Calculated properties

crystal & symmetry & case & method & remark & result & experiment \\
\hline
In$_{2}$Mg$_{3}$Se$_{6}$ & No. 166 & temperature: 900, bands: hse06, carriers: electrons, doping: 19 & r2SCAN's bands fitted to HSE06's (with spin-orbit coupling) & - & E$_{g}$ of the adopted band structure in HSE06 with spin-orbit interaction 1.44 eV & - \\
Pb3SnTe4 & P4/mmm & - & r2SCAN+rVV10 & - & total magnetic moment per atom 0.0 μB per atom & - \\
AlY$_{3}$O$_{6}$ & No. 36 & - & AMSET without the carriers' screening of phonons (r2SCAN's bands fitted to HSE06's, with spin-orbit coupling) & - & fraction of electron scattering due to polar phonons in the pure crystal at 900 K 99 %; thermoelectric power factor (PF) anisotropy ratio, best/worst axis, with electron doping optimised for the best axis (AMSET, T = 900 K) 5.6; n-type PF_max at 900 K (AMSET, best axis) 2.5 μW/(cm K²); n-type electrical conductivity from AMSET at a carrier density of 10¹⁹ cm⁻³ and T = 900 K 3 S/cm; μ$_{n}$ from AMSET at 900 K and 10¹⁹ electrons/cm³ 2 cm2/V·s & - \\
BeCd$_{4}$S$_{5}$ & No. 82 & - & r2SCAN+rVV10 & - & bulk modulus B 69 GPa & - \\
titanite-type AlCaSiO$_{4}$F & - & - & hybrid DFT (HSE06) & - & κ$_{lat}$ (a axis, 300 K, HSE06 BTE) 7.68 W/m-K; κ$_{ph}$,b (300 K, HSE06 BTE) 7.50 W/m-K; lattice thermal conductivity along the c axis at 300 K (BTE, HSE06) 5.53 W/m-K; κ-weighted median phonon MFP (HSE06, BTE, 300 K) 17.1 nm; isotropic average of κ$_{l}$ at 300 K in the absence of isotopic disorder (HSE06 Boltzmann transport calculation) 7.30 W/m-K; fraction of the scattering of heat-carrying phonons arising from four-phonon (4ph) processes in an HSE06 Boltzmann transport calculation at 300 K 8.6 % & - \\
Hf$_{4}$ScN$_{4}$ & No. 87 & - & Ziman's formula (on r2SCAN's electron-phonon coupling, with PBEsol's spin-orbit correction) & - & phonon-limited TCR at 300 K (r2SCAN, including any SOC correction) 0.437 % per K & - \\
L12 MnPd3 & Pm-3m & pair: Mn Pd & PET-OMATPES, in a cluster expansion on structures that the potential relaxed and DFT didn't & - & order–disorder T$_{c}$ (MLIP cluster expansion) 1070 K; temperature for complete loss of chemical long-range order from an MLIP cluster expansion (CE) 1090 K; antisite fraction at 1000 K from an MLIP-based cluster expansion 11.3 %; chemical ordering energy from a cluster expansion fitted to a machine-learning potential 71 meV/atom & - \\
InZn$_{2}$AgS$_{4}$ & No. 121 & - & an optimally tuned hybrid (PBE-based) & - & tuned fraction of short-range exact exchange 28.1 %; second central moment of the Wannier function used in the tuning procedure 2.62 Å² & - \\
Fe$_{2}$HoB$_{2}$ & No. 139 & - & DFT (r2SCAN) & - & mass per unit volume 8.57 g/cm³; E$_{hull}$ (compound itself excluded from the hull) 44 meV/atom; density of states at the Fermi level 0.29 per eV per atom & - \\
Sc5Se7 & C2/m & - & DFT (r2SCAN) & - & E$_{f}$ -1.9 eV per atom & - \\
Bi$_{2}$Ca & No. 12 & - & r2SCAN+rVV10, for the best-conducting or the mean polarisation & - & energy of the lowest-lying plasmon mode for the most conducting or the mean polarization 13.31 eV & - \\
Zn$_{2}$Ge$_{2}$AsP$_{3}$ & No. 5 & - & Boltzmann equation in r2SCAN & - & fractional contribution of intermode tunnelling to κ$_{ph}$ at T = 300 K from the phonon Boltzmann equation in r2SCAN 0.31 %; max/min LTC anisotropy at 300 K (DFT-r2SCAN + BTE) 1.20; 300 K lattice thermal conductivity (LTC) in the lowest-κ direction from r2SCAN Boltzmann transport calculations 25.76 W/m-K; mean relative phonon linewidth at 300 K (BTE, r2SCAN) 0.70 %; BTE-calculated mean phonon thermal conductivity κ$_{ph}$ at 300 K using the r²SCAN functional 28.03 W/m-K & - \\
GaCo$_{3}$Zr$_{3}$ & No. 63 & - & DFT (r2SCAN) & - & E$_{f}$ -0.3 eV per atom & - \\
ZnTmAsO & No. 129 & - & DFT (r2SCAN) & - & bulk modulus B 88 GPa & - \\
Cu2Ga2Te3S & C2 & - & DFT (r2SCAN) & - & optical permittivity ε$_{opt}$ 10.79; lowest optical phonon frequency at Γ 63 cm^-1; highest Γ-point phonon frequency including LO–TO splitting 321 cm^-1; Pekar factor 1/ε$_{∞}$ − 1/ε_0 0.0162 & - \\
PbSb2O6-type CaSb$_{2}$O$_{6}$ & No. 162 & temperature: 300, mass of: Sb, mass: 209.0 & Boltzmann equation in r2SCAN, with Sb's mass set to 209 & - & directionally averaged κ$_{L}$ at 300 K from the r2SCAN phonon BTE with one element's mass altered 11.53 W/m-K; phonon thermal conductivity κ$_{ph}$ in the highest-κ direction at 300 K, from the Boltzmann equation with r2SCAN and a modified mass for one element 14.41 W/m-K; smallest principal component of the lattice thermal conductivity tensor at 300 K from the Boltzmann transport equation with r²SCAN and a modified mass for one element 5.77 W/m-K; r2SCAN-BTE phonon thermal conductivity anisotropy factor (highest/lowest direction) at 300 K after changing the atomic mass of one element 2.50; κ$_{lat}$ (avg., isotopically pure, 300 K, r2SCAN-BTE, mass of one element modified) 11.68 W/m-K; mean phonon Γ/ω at 300 K (r2SCAN BTE, atomic mass of one species altered) 0.90 % & - \\
CrTiSbO6 & P42nm & - & HSE06, on the structure from r2SCAN+U & - & ion-clamped dielectric constant from the HSE06 hybrid functional 4.89 & - \\
shandite-type Tl$_{2}$Pd$_{3}$S$_{2}$ & - & - & G₀W₀@r2SCAN & - & G0W0 quasiparticle lifetime of electrons 2 eV above the Fermi level 7.2 fs; mean free path for inelastic scattering of 2 eV electrons at the G0W0 level 5.4 nm; mean free path for inelastic scattering of 5 eV electrons at the G0W0 level 1.11 nm; inelastic lifetime τ of 2 eV holes in the G0W0 approximation 4.0 fs; inelastic scattering length of holes at 2 eV in the G0W0 approximation 0.6 nm & - \\
Sr2CuO2Cl & R-3m & - & DFT (r2SCAN) & - & bulk modulus B 56 GPa & - \\
AgSrAs & No. 194 & - & DFT (r2SCAN) & - & ω$_{max}$(Γ) without LO-TO splitting 176 cm^-1; frequency of the lowest-lying optical mode 60 cm^-1; frequency of Sr vibrating in phase with its periodic images 104.9 cm^-1 & - \\
MgHg2Cd2Te5 & R3m & - & r2SCAN+rVV10 & - & total magnetic moment per atom 0.0 μB per atom & - \\
PtCs$_{2}$I$_{4}$ & No. 123 & - & hybrid DFT (HSE06) & - & calculated band-gap energy 2.4 eV & - \\
ZnHg$_{3}$Se$_{4}$ & No. 121 & - & r2SCAN+rVV10 & - & total magnetic moment per atom 0.0 μB per atom & - \\
Sc$_{5}$Gd$_{3}$O$_{12}$ & No. 230 & - & hybrid DFT (HSE06) & - & calculated minimum direct band gap 5.57 eV; calculated band gap in the presence of spin-orbit coupling 5.53 eV & - \\
Sc10In3Te3 & P-62m & - & DFT (r2SCAN) & - & mass per unit volume 5.27 g/cm³; E$_{hull}$ (compound itself excluded from the hull) 35 meV/atom; cohesive energy 4.14 eV per atom; density of states at the Fermi level 0.49 per eV per atom & - \\
monoclinic TaLaO$_{4}$ & No. 14 & - & r2SCANh & without LO-TO splitting & maximum zone-center phonon frequency (no LO-TO splitting) 880 cm^-1 & highest zone-centre phonon 832 cm⁻¹ (polycrystal, 97.5% dense, infrared reflectivity fit) \\
Ga$_{4}$Co$_{5}$Fe & No. 123 & - & DFT (r2SCAN) & - & atomic volume 12 Å3/atom & - \\
RuCa$_{3}$NaO$_{6}$ & No. 167 & - & Meep, on r2SCAN with the gap of HSE06 & - & ER of the wire-grid polarizer (WGP) at 365 nm 4.4 dB; optical transmission through the wire-grid polarizer (WGP) at 365 nm 83 % & - \\
manganese tungstate & P2/c, monoclinic & temperature: 1600 & PET-OMat, by classical dynamics at 300 K & - & linear CTE at 300 K (MD, universal potential) 9.7 ×10⁻⁶ K⁻¹ & - \\
FeBiLi$_{4}$Te$_{2}$O$_{12}$ & No. 1 & - & DFT (r2SCAN) & - & mass per unit volume 5.91 g/cm³; E$_{hull}$ (compound itself excluded from the hull) 56 meV/atom; cohesive energy 4.10 eV per atom & - \\
TiHf$_{2}$N & No. 71 & (010)-oriented surface & DFT (r2SCAN) & - & workfunction 3.4 eV & - \\
antifluorite Mg$_{2}$C & - & - & DFT (r2SCAN) & - & ε$_{∞}$ (r2SCAN) 7.74 & - \\